Computed values

Within PBEsol, Pt6CdAg3 (Pm) (+2.25% biaxial strain in the (010) plane) is found to have a volume of 16.1 Å³ per atom.
LiLaSTe (P3m1, trigonal) was studied in WC, where its volume equals 28.8 Å³ per atom.
Within LDA, Y₄Pt₃Pd (P4/mmm, tetragonal) is found to have a volume of 20.1 Å³ per atom.
Ir₂CuZn (P4mm, tetragonal) was studied in HSE06, where its volume equals 13.6 Å³ per atom.
Within r²SCAN, scheelite calcium wolframate is found to have a volume of 13.1 Å³ per atom. When CaWO4 (I41/a) is measured, the volume is 13.04 Å³/atom (298 K, diffraction).
In₅AlP₄Sb₂ (P3m1, trigonal) (+0.75% [1-100] uniaxial strain) was studied in SevenNet-l3i5 (machine-learned potential), where its volume equals 28.6 Å³ per atom.
YCu3Ge (P4mm) was studied in GAM, where its volume equals 17.2 Å³ per atom.
Y₂In (P6₃/mmc, hexagonal) (+1.2% [1-100] uniaxial strain) was studied in r²SCAN, where its volume equals 28.5 Å³ per atom. Experimentally, unstrained Y2In (P63/mmc) has a volume of 28.26 Å³/atom (diffraction).
Within SevenNet-0+D3(BJ) (machine-learned potential), BiSb₃SeTe₅ (Cm, monoclinic) is found to have a volume of 31.1 Å³ per atom.
NbWIrCu (Pmm2, orthorhombic) was studied in r2SCAN+SOC, where its volume equals 14.8 Å³ per atom.
CaAgAuIn (F-43m) was studied in HSE06, where its volume equals 21.7 Å³ per atom.
β-selenious anhydride (under biaxial strain of +0.8% in the (001) plane) was studied in PET-OMat-S+D3(BJ) (machine-learned potential), where its volume equals 14.7 Å³ per atom. As measured, unstrained SeO2 (P42/mbc) has a volume of 14.65 Å³/atom (173 K, diffraction).
Within HISS, Ir₅Al₄Ge (P4/mmm, tetragonal) (-2% [110] uniaxial strain) is found to have a volume of 13.3 Å³ per atom.
Ti6Nb2VZn3 (Cmmm) was studied in r2SCAN+SOC, where its volume equals 16.0 Å³ per atom.
IrSnTe (P2₁/c, monoclinic) (under biaxial strain of -3% in the (001) plane) was studied in HISS+SOC, where its volume equals 21.1 Å³ per atom.
Ni₂CuAl₃ (P2/m, monoclinic) was studied in PET-OMat-S (machine-learned potential), where its volume equals 12.4 Å³ per atom.
Cd3S2Se (P31m) was studied in r²SCAN, where its volume equals 26.5 Å³ per atom.
Within WC, SrCdAgSn2 (I-4m2) is found to have a volume of 25.9 Å³ per atom.
Within PET-OMAD-S (machine-learned potential), B2 nickel monoaluminide is found to have a volume of 11.7 Å³ per atom. As measured, it has a volume of 11.96 Å³/atom (diffraction).
TiNbCoAl5 (P4/mmm) was studied in r2SCAN+rVV10, where its volume equals 14.9 Å³ per atom.
Within PBEsol, MgHf₂Pt₂ (Immm, orthorhombic) is found to have a volume of 18.3 Å³ per atom.
Within LDA, Sc₂GeSe₄ (R-3m, rhombohedral) is found to have a volume of 24.0 Å³ per atom.
ordered GeS₀.₂₅Se₀.₂₅Te₀.₅ (R3m, rhombohedral) (under biaxial strain of -1.5% in the (0001) plane) was studied in PET-OMat-S (machine-learned potential), where its volume equals 25.2 Å³ per atom.
cobalt sulfoantimonide (Pca2₁, orthorhombic) was studied in SCAN0, where its volume equals 16.4 Å³ per atom. In the lab, CoSbS (Pmn21) shows a volume of 17.15 Å³/atom (diffraction).